DFT results

According to PBE, monoclinic ordered Hf$_{0.25}$Ti$_{0.75}$O$_{2}$ [C2/m, #12] has a calculated E$_{gap}$ of 2.01 eV. According to PBE+D3(BJ), cubic LiAgSe [F-43m, #216] has a formation energy per atom of -0.65 eV/atom. At the PBE level, orthorhombic InGaAsSb [Pmm2, #25] shows an average volume per atom of 30.1 Å³/atom. According to rigid-ion Morse (force field), tetragonal zirconium(IV) oxide (remark: doubtful) has an average volume per atom of 11.0 Å³/atom. In experiments on it, the volume is 11.13 Å³/atom (diffraction). At the PET-OMAD-S (machine-learned potential) level, A-lanthanum sesquioxide (+4.5% shear deformation between [1-100] and [11-20]) shows a minimum optical phonon frequency ω$_{min}$ at the Γ point (imaginary modes negative) of 99.16 cm⁻¹. According to Stillinger-Weber (force field), rhombohedral Hg$_{3}$Zn$_{2}$S$_{3}$Se$_{2}$ [R3m, #160] has a Hill-averaged shear modulus G$_{H}$ of 27.57 GPa, a polycrystalline Young's modulus (Hill) of 73.17 GPa, an elastic constant C$_{11}$ of 110.6 GPa, an elastic constant C$_{12}$ of 51.93 GPa, an elastic constant C$_{13}$ of 48.72 GPa and an elastic constant C$_{33}$ of 115.2 GPa. At the PBEsol level, chalcopyrite cadmium tin diarsenide shows a theoretical density of 5.639 g/cm3, a mean nearest-neighbor separation of 2.629 Å, a lattice parameter along the a axis of 6.111 Å, a lattice parameter c of 12.02 Å and an average of the 4 shortest interatomic distances from the Sn site of 2.626 Å. Experiment gives it a density of 5.71 g/cm³ (chalcopyrite, 298 K) and a = 6.089, c = 11.925 Å (chalcopyrite, 298 K). According to PBE, orthorhombic WVO$_{4}$ [Pmma, #51] (+0.5% [100] uniaxial strain) has an average volume per atom of 17.5 Å³/atom. At the PBE level, tetragonal ordered Ge$_{0.5}$Si$_{0.5}$O$_{2}$ [I-4, #82] ((001)-plane biaxial strain: +0.75%) shows a lattice parameter along the a axis of 5.085 Å, a lattice parameter c of 7.466 Å, a theoretical density of 2.833 g/cm3, a mean nearest-neighbor separation of 1.657 Å, a minimum distance from Ge to its nearest neighbors of 1.755 Å and a distance from germanium to the furthest atom in its first coordination sphere of 1.755 Å. At the PBE level, rhombohedral InGa$_{2}$N$_{3}$ [R3, #146] ((0001)-plane biaxial strain: -2.4%) shows a strain perpendicular to the (0001) plane of 1.325 %. According to PBEsol, tetragonal BaSrRuO$_{4}$ [I4mm, #107] ((001)-plane biaxial strain: -1%) has a strain perpendicular to the (001) plane of 0.669 %. According to r²SCAN, monoclinic PdNiSn$_{2}$ [P2$_{1}$/m, #11] (remark: doubtful: it includes the strain energy of another functional's geometry) has a formation energy per atom of -0.32 eV/atom. At the MACE-MPA-0 (machine-learned potential) level, rhombohedral NaAgBrI [R3m, #160] shows a minimum optical phonon frequency ω$_{min}$ at the Γ point (imaginary modes negative) of 25.86 cm⁻¹. At the GLLB-SC level, monoclinic Ta$_{3}$NbN$_{4}$O$_{4}$ [Cm, #8] shows a calculated lowest direct band-gap energy E$_{dir}$ of 3.952 eV. At the PBE level, orthorhombic ScNbH$_{2}$ [Pmmm, #47] (remark: without LO-TO splitting) shows a highest optical phonon frequency at Γ of 1406 cm⁻¹. According to PBE, monoclinic Sn$_{3}$Si$_{2}$GeS$_{12}$ [P2, #3] (under 2.5 GPa) has a mean electronic dielectric constant ε$_{∞}$ of 7.181 and a mean long-wavelength refractive index of 2.680. At the PBE level, WNbS2Te2 [P-6m2] (remark: doubtful: it includes the strain energy of another functional's geometry) shows a formation energy per atom of -0.51 eV/atom. At the PBEsol level, tetragonal MgHgZn$_{2}$Te$_{4}$ [P-4m2, #115] (-2.25% [100] uniaxial strain) shows a harmonic mean of the directional hole effective masses of 0.154 m0. At the vdW-DF2 level, trigonal platinum ditelluride (PtTe$_{2}$) [P-3m1, #164] (remark: doubtful: it relaxed to a cell whose proportions differ from the given one's by over 8%) shows an average volume per atom of 31.0 Å³/atom. In experiments on it, the volume is 24.43 Å³/atom (diffraction). At the PBE level, paratellurite (tellurium(IV) oxide) shows an average volume per atom of 15.5 Å³/atom. Experiment gives it a volume of 14.70 Å³/atom (diffraction). At the PBEsol level, orthorhombic MnFeCoPd [Pmm2, #25] (in the unit cell of MnFeCoNi) shows a density of electronic states g(E) within roughly 0.4 eV on either side of the Fermi level of 1.140 states/eV per atom and a maximum site-projected spin moment of 2.080 Bohr magnetons. At the PBEsol level, trigonal Hf$_{3}$WFe$_{8}$ [P3m1, #156] (remark: doubtful: it includes the strain energy of another functional's geometry) shows a formation energy per atom of -0.24 eV/atom. According to r²SCAN, cubic CuSn [Pm-3m, #221] has an average volume per atom of 18.4 Å³/atom. Experimentally, CuSn (P63/mmc) has a volume of 19.33 Å³/atom (diffraction). At the PBEsol level, PbSiAs2 [P3m1] shows an average volume per atom of 26.6 Å³/atom.